Ba3SrMn4O12 [P-3m1] by PBEsol+U (remark: not the ground state) => net magnetic moment μ 0.60 μB per atom
ordered Ge0.5Si0.5C [P3m1], biaxially strained by +3.6% in the (11-20) plane by DFT-LDA => E_strained − E_unstrained 43.84 meV atom⁻¹, mean in-plane stress σ_∥ (positive = tensile) 16.91 GPa
NaBiO2 [R-3m] by SevenNet-l3i5 (machine-learned potential) => ΔH_f -1.31 eV/atom
AgLiO [P4/mmm], 2.5 GPa by r²SCAN => mean atomic volume 11.5 Å³/atom
HfSnGe2O8 [Cmm2] by LAK => mean atomic volume 11.0 Å³/atom
ZrGeN2 [P4/mmm] by GGA-PBEsol (remark: without LO-TO splitting) => highest phonon wavenumber at q = 0 (without LO–TO splitting) 457 cm^-1
ordered MgSn0.5Ge0.5O3 [R3], 4 GPa by rigid-ion Morse (force field) (remark: without LO-TO splitting) => highest phonon wavenumber at q = 0 (without LO–TO splitting) 825 cm^-1
BaSrRuO4 [I4mm] by GGA-PBE => electronic DOS in a window of about ±0.2 eV centered on the Fermi energy 0.492 states/eV per atom, spin polarization around the Fermi energy 13.10 %
HfNiGe [F-43m], biaxially strained by +2% in the (001) plane by GW (G₀W₀@PBE) => calculated electronic band gap 0.98 eV
ordered Mg0.5Zn0.5Te [P3m1], +2.4% biaxial strain parallel to (0001), zero out-of-plane strain by GLLB-SC => calculated electronic band gap 2.15 eV
Ti2TaWAl8 [Imm2] by GGA-PBE => electronic DOS in a window of about ±0.4 eV centered on the Fermi energy 0.491 states/eV per atom
Sc3Zn [Pm-3m] by RPBE => mean atomic volume 22.2 Å³/atom
SrScSn2Si2 [Amm2] by DFT-LDA => electronic DOS in a window of about ±0.2 eV centered on the Fermi energy 0.428 states/eV per atom
ordered InP0.25As0.75 [P-43m], ε_[111] = -0.8%, uniaxial by r²SCAN => mean atomic volume 27.7 Å³/atom
skutterudite IrSb3, ε_[111] = +0.8%, uniaxial by r²SCAN => mean atomic volume 25.5 Å³/atom; vs measured: unstrained IrSb3 (Im-3): volume = 24.76 Å³/atom (diffraction)
1T-SnSe2 by TASK => calculated direct band gap 1.906 eV; vs measured: smallest direct gap = 1.97 eV (CdI2 type, single crystal, 77 K, allowed direct transitions, optical absorption edge)